Crystal, Space group, System, Method, Remark, Result, experimental value
Ag2NiSn, P4/nmm, -, GGA-PBE, -, density of states N(E) averaged over approximately E_F ± 0.2 eV 0.434 states/eV per atom, -
dicopper tin trisulfide, Cc, -, r²SCAN, doubtful: it includes the strain energy of another functional's geometry, E_f -0.43 eV per atom, "formation enthalpy = -264 kJ/mol, or -0.456 eV per atom (from its formation enthalpy from sulphides)"
Ge1 Si2 Sn1 (11-20), R3m, "6.1 Å film, hydrogen-capped", GGA-PBEsol, -, ionization potential 4.70 eV, -
Pb2SO, -, sheet, GGA-PBE, -, harmonic average of the effective mass of holes over crystal directions 0.461 mₑ, -
N2 Ta1 Zr1 (0 1 0), C2/m, 6.1 Å film, GGA-PBEsol, -, mean nearest-neighbour distance 2.094 Å; film thickness measured between the outermost atomic centers 4.691 Å; minimum interatomic distance 1.998 Å, -
Ga4 Se3 Te1, P3m1, "neutral Se vacancy (site 3 of 3), 32-atom cell", PBE+D3, -, theoretical largest eigenvalue gap in the neighborhood of the Fermi level 0.220 eV; theoretical E_gap (HOMO-LUMO) 0.220 eV, -
Bi1 Sb1 Te3, -, ultrathin sheet, HSE03, -, ionization potential 5.29 eV, -
Al2 Ni1 Rh1 (1 1 0), P4/mmm, 10.4 Å film, GGA-PBEsol, -, density of states N(E) averaged over approximately E_F ± 0.2 eV 0.467 states/eV per atom, -
B2 Co1 Mn1, Pmc2_1, -, GGA-PBE, doubtful: it includes the strain energy of another functional's geometry, enthalpy of mixing ΔH_mix from the Pnma end members CoB and MnB 52.78 meV/atom, -
monoclinic silver carbonate (0 0 1), -, 14.8 Å film, GGA-PBE, -, electron affinity 5.37 eV, -
Ag2 Li1, P2/m, -, GGA-PBEsol, -, frequency of the lowest Γ-point optical mode (negative values denote imaginary frequencies) 57.32 1/cm, -
brookite titanium dioxide (0 1 0), Pbca, 13.8 Å film, GGA-PBEsol, -, electron affinity 5.45 eV, "TiO2 (rutile, P42/mnm): electron affinity = 3.9 eV (approximate)"
Mo1 Na4 O8 W1, F-43m, -, GGA-PBEsol, -, D_calc 4.396 g/cm3; mean nearest-neighbour distance 1.956 Å; a-axis lattice constant 9.106 Å; average distance from Mo to its 4 nearest neighbors 1.777 Å; average distance from W to its 4 nearest neighbors 1.796 Å, -
As1 Ga1 I1 Li1, R3m, -, GGA-PBE, -, theoretical E_g 0.71 eV, -
4H-zinc sulfide (11-20), P6_3mc, 5.7 Å film, PET-MAD-S 1.6+D3(BJ) (machine-learned potential), -, specific surface energy 0.71 J/m², -
Cu1 I1 Te2 (1 1 0), P2_1/c, 8.0 Å film, PW91, doubtful: it includes the strain energy of another functional's geometry, specific surface energy 0.24 J/m², -
Fe3 Ga1, P4/mmm, under -0.75% of biaxial strain in the (001) plane, GGA-PBEsol, -, density of states N(E) averaged over approximately E_F ± 0.4 eV 0.647 states/eV per atom; spin polarization P close to the Fermi level -20.17 %; maximum atom-resolved spin moment 2.316 Bohr magnetons, unstrained Fe3 Ga1 (Fm-3m): ordered moment = 1.7 μB (for Fe)
Mg1 O2 Zn1, P3m1, "neutral Mg vacancy (site 1 of 3), 48-atom cell, from the pure elements", r²SCAN, -, E_form 8.27 eV, -
Cl8 Ti1 Zr1, P2, -, PBE+D3(BJ), doubtful, harmonic average of the effective mass of holes over crystal directions 2.002 mₑ, -
SbTiO3, R3m, "(11-20) surface, 8.5 Å film", LDA, -, density of states N(E) averaged over approximately E_F ± 0.2 eV 0.746 states/eV per atom; spin polarization P close to the Fermi level 31.36 %; maximum atom-resolved spin moment 0.361 Bohr magnetons, -
Cd1 Se2 Zn1 (11-20), P3m1, 8.2 Å film, r²SCAN, -, theoretical E_g 2.22 eV, "bulk Cd1 Se2 Zn1 (alloy, F-43m): band gap = 2.1 eV (experimental value quoted from Adachi's 2009 compilation)"
Ag1 Ba1 Ni1 P2 (1 0 0), I-4m2, 6.2 Å film, GGA-PBEsol, -, specific surface energy 0.64 J/m², -
cesium strontium bromide (1 0 0), Pnma, 12.6 Å film, HSE06@PBE, -, "theoretical direct gap E_g,dir 5.307 eV", -
strontium fluoride (0 0 1), Pnma, 7.4 Å film, GGA-PBEsol, -, ionization potential 7.54 eV, "SrF2 (Fm-3m): ionisation energy = 10.96 eV (printed as work function, counted from valence band top)"